DFT results

compound & symmetry & case & theory & remark & theoretical band gap [eV] & measured \\
\hline
CdPd3 & P6_3/mmc & - & HSE06 hybrid DFT & - & 0.00 & - \\
β-GaCuO2 & - & -2.4% biaxial strain in the (010) plane, other dimensions held & HSE06 hybrid DFT & doubtful & 1.04 & unstrained GaCuO2 (Pna21): band gap = 1.47 eV (powder, diffuse reflectance absorption edge) \\
Co2RhIrZr4 & Amm2 & - & DFT (PBEsol) & - & 0.00 & - \\
cinnabar-type HgSe & P3_221 & +2.4% shear strain between [11-20] and [1-100] & DD-r²SCANH & - & 1.42 & unstrained HgSe (F-43m): band gap = 0.0 eV (zero-gap material) \\